Al3Te3I (Pnma): calculated and measured properties

### Volume
| source | value | notes |
|---|---|---|
| r²SCAN+rVV10 | 32.97 Å³/atom | calculated |
| expt. | 32.67 Å³/atom | diffraction |